According to DFT (r2SCAN), an I dopant on a Se site in pyrite-type MgSe2 [#205] (1 in 16) has a M_tot per cell of 0.999 Bohr magnetons and a maximum atom-resolved spin moment of 0.397 Bohr magnetons. According to DFT (r2SCAN), Ga substituting for Al in Heusler NbCo2Al [Fm-3m] (1 in 8) has a N(E) within ~0.4 eV of EF of 0.247 states/eV per atom, a spin polarization near the Fermi level of 88.69 %, a M_tot per cell of 16 Bohr magnetons and a maximum atom-resolved spin moment of 1.190 Bohr magnetons. According to r2SCAN+D3(BJ), a 2D form of monoclinic WMoSSe3 [#11] (1 layer) has a hole eff. mass (directional harmonic avg.) of 0.510 m_e. At the DFT-PBEsol level, cubic perovskite BaMoO3 shows a N(E) within ~0.4 eV of EF of 0.366 states/eV per atom. At the DFT (r2SCAN) level, a Ni dopant on a Zn site (next to 4 Ir and 4 Zn) in cubic TaIrZn2 [#216] (1 in 16) shows an a of 6.174 Å, a mean distance between the dopant and its 8 nearest neighbours of 2.652 Å and an atomic volume change ΔΩ/Ω0 of -0.373 %. At the r2SCAN+D3(BJ) level, Ba2SrO3 [Immm] shows an average high-frequency dielectric constant of 3.803 and a static refractive index n(0) averaged over directions of 1.950. At the r2SCAN+SOC level, the hexagonal BaPd2Ga(10-10) surface [#194] (11.4 Å film) shows a work function of 3.08 eV. At the DFT (r2SCAN) level, the monoclinic FrCdI3(001) surface [#12] (18.2 Å film) shows an electron affinity χ of 2.69 eV. At the mBEEF level, In substituting for Sn (site 2 of 3) in CaPd6Sn6 [C2/m] (1 in 12) (remark: doubtful: it includes the strain energy of another functional's geometry) shows a substitution energy E_sub of -0.10 eV. According to SCAN+rVV10, trigonal Ti8Al2CN5 [#164] has a N(E) within ~0.4 eV of EF of 0.317 states/eV per atom. At the r2SCAN+rVV10 level, a Pd dopant on a Ge site in orthorhombic copper germanate (25% Pd) (remark: not the ground state) shows an a of 7.900 Å, a unit cell dimension b of 2.947 Å, a unit-cell parameter c of 4.885 Å and an atomic volume change ΔΩ/Ω0 of -2.790 %. At the hybrid DFT (HSE06) level, the triclinic LiC2HO2(010) surface [#2] (9.4 Å film) shows a surface energy γ of 0.27 J m-2. According to HSE06+D3(BJ), a Br dopant on a S site (site 5 of 5) in monoclinic Zr4S5SeTe2 [#6] (1 in 15) has a substitution energy E_sub of 0.35 eV. Measurements on AgAlS2 (P3m1) find a = 3.5, c = 6.84 Å (diffraction). According to DFT-PBEsol, trigonal silver aluminum sulfide (AgAlS2) [#156] has an a of 3.496 Å and a unit-cell parameter c of 6.754 Å. At the r2SCAN+rVV10 level, a neutral Mo vacancy defect (next to 3 S and 3 Se) in orthorhombic Mo2SSe2Te [#31] (24-atom cell) shows an average nearest-neighbor outward relaxation at the defect site of 0.079 Å and a maximum atomic displacement in the host lattice of 0.507 Å. At the DFT (r2SCAN) level, the tetragonal CoAgAl2(100) surface [#119] (11.0 Å film) shows a surface energy γ of 1.64 J m-2.